Compound; Symmetry; Case; measured; Functional; Remark; Calculated Eg^dir [eV]
KCaBiI6; P312; -; -; HSE12s; -; 3.671
Ga2BAs2Sb; Imm2; (100) facet, t_film = 3.9 Å; -; LDA; -; 1.604
LuBiO4; P2_1/c; (100) facet, t_film = 7.6 Å; -; HSE06; -; 1.958
KZn4P3; R-3m; (11-20) surface, 10.0 Å film; -; sX-LDA; -; 1.190
SnZnSe2; P6_3mc; ultrathin sheet, 3L; -; HSE06+D3(BJ); -; 0.729
K2Li2HfSe4; C2/m; (010) facet, t_film = 8.0 Å; -; N12-SX; -; 2.602
BaSrMgAs2; Cmc2_1; (010) facet, t_film = 17.3 Å; -; r2SCAN; -; 1.237
CaAl2Si2-type BaMg2As2; P-3m1; (11-20) facet, t_film = 8.9 Å; -; LDA; -; 1.302
LiC2HO2; P-1; (010) facet, t_film = 14.1 Å; -; HSE06@PBE; -; 4.523
Mg3SSe2; Immm; -; -; LDA; -; 1.841
GaAl3BAs5; Imm2; (100) surface, 7.7 Å film; -; HSE12s; -; 1.467
CdZn2SSe2; I-4m2; -; -; r2SCAN; -; 1.610
Al3PAs2; I-4m2; -; -; BLYP; -; 2.097
PbB2O3F2; P31m; -; -; HSE06; -; 7.069
Zr2S3Se; Pmn2_1; ultrathin sheet, 2L; -; HSEsol; -; 1.533
KLaS2 (potassium lanthanum sulfide); R-3m; (11-20) facet, t_film = 8.5 Å; -; HSE12s; -; 3.442
AcSCl; F-43m; (110) facet, t_film = 7.4 Å; -; HSE06; -; 3.961
TlCuZrSe3; Cmcm; (110) facet, t_film = 11.0 Å; -; r2SCAN; -; 1.033
Cs2KIrF6; Fm-3m; -; -; r2SCAN; -; 3.068
Cd2SPo; I-42d; -; -; MS0; -; 0.192
Li2CaAg2P2; R-3m; (10-11) surface, 3.6 Å film; -; r2SCAN+D4+SOC; doubtful: the gap is so narrow that the bands may be crossed or inverted; 0.085
BaCaCdAsBi; Cmc2_1; (110) facet, t_film = 8.9 Å; -; LDA; -; 0.685
Sc2Se3 (scandium(III) selenide); P-3m1; ultrathin sheet, 3L; bulk Sc2Se3 (Fddd): band gap 2.13 eV; rev-vdW-DF2; -; 1.777
Sc2S3 (scandium sesquisulfide); Fddd; (001) facet, t_film = 5.5 Å; Sc2S3 (Fddd): optical gap 2.53 eV (at an unstated temperature, by diffuse reflectance, on a powder); HSE06; -; 2.713
CaH2F4; Fddd; -; -; LDA; -; 7.301
MgSiPAs; -; (010) surface slab, ~8 Å thick ({110} of the parent tetragonal lattice), outermost As replaced by Bi; -; HSE06; -; 1.391
InGaP2; R-3m; (11-20) facet, t_film = 6.0 Å; bulk InGaP2 (alloy, F-43m): band gap 1.9 eV (295 K); HISS+SOC; -; 0.877
BaAlSnH; -; (11-20) surface slab, about 11 Å thick, orientation given in the ordered crystal's axes, with chlorine in place of the outermost hydrogen; -; HISS; -; 1.026
Cu2GeS3 (copper germanium sulfide); Fdd2; (010) facet, t_film = 5.6 Å; bulk Cu2GeS3 (Cc): band gap 1.65 eV (powder, 295 K, quantum-efficiency edge); HSE12s; -; 1.382
Fr2NiCl6; Fm-3m; (110) facet, t_film = 7.3 Å; -; PBEsol; -; 0.939
Sr3SSe2; P-3m1; (11-20) facet, t_film = 10.8 Å; -; r2SCAN; -; 2.222
Hf2SnS6; P-31m; -; -; GLLB-SC; -; 1.978